Computed values

formula  symmetry  measured  theory  remark  result
Cd3S2Se  P-4m2  -  PBEsol  -  theoretical bandgap 0.7 eV
2H-WS2  P63/mmc  thermal conductivity = 1.7 W/(m K) (along c, 295 K)  rVV10  doubtful: two programs disagree under rVV10  lattice thermal conductivity κL along c at room temperature 3.376 W/m-K
Ta2Ru3IrAl2  P4mm  -  BEEF-vdW  -  E_form -0.7 eV per atom
Ca3PdAl3Ge2  P-62m  -  PBEsol  doubtful  density of states within about 0.2 eV of the Fermi energy 0.399 states/eV per atom
CsGeFBr2  P21/m  -  WC  -  V/N 29 Å^3/atom
Ag2H6N2IBr  Pm  -  PBEsol  -  V/N 15 Å^3/atom
Pb3SnSeTe3  P4/mmm  -  PBEsol  -  G_VRH 28.46 GPa; VRH-averaged elastic modulus E 70.95 GPa; c11 84.17 GPa; c12 52.02 GPa; c13 4.79 GPa; c33 128.0 GPa
Hg3BiClI2  Pm  -  r2SCAN  -  a-axis lattice constant 7.054 Å; lattice parameter b 5.022 Å; length of lattice vector c 7.596 Å; calculated density 6.912 g/cm^3; average nearest-neighbor distance ⟨dNN⟩ 2.763 Å; lattice parameter β (conventional cell) 100.8 deg
Pd5AuCu2 intermetallic  I4/mmm  -  rMS-RPBEl  -  density of states within about 0.2 eV of the Fermi energy 0.897 states/eV per atom
InAlBSb3  Cm  -  HSE06  -  theoretical direct band gap 0.596 eV
LiHgCl3  C2/m  -  HSE06+D3(BJ)  -  V/N 24 Å^3/atom
Ca4ClF7  Pm  -  DD-PBE0  -  theoretical bandgap 9.9 eV